CrVO4-type TiPO4: calculated and measured properties

Volume
- calculated, r2SCAN meta-GGA: 11.14 Å³/atom
- calculated, r²SCAN+rVV10: 10.97 Å³/atom
- calculated, r²SCAN+U: 11.28 Å³/atom
- calculated, HSE06 hybrid DFT: 11.28 Å³/atom
- measured: 11.09 Å³/atom (diffraction)

Bulk modulus
- calculated, r²SCAN+rVV10: 109 GPa
- calculated, r²SCAN+U: 106 GPa
- calculated, r2SCAN meta-GGA: 105 GPa
- measured: 72 GPa (single crystal, room-temperature X-ray diffraction under pressure)

Highest zone-center phonon (calculated without LO-TO splitting)
- calculated, r²SCAN+U: 1136 cm⁻¹
- measured: 1138 cm⁻¹ (single crystal, 295 K, Raman scattering)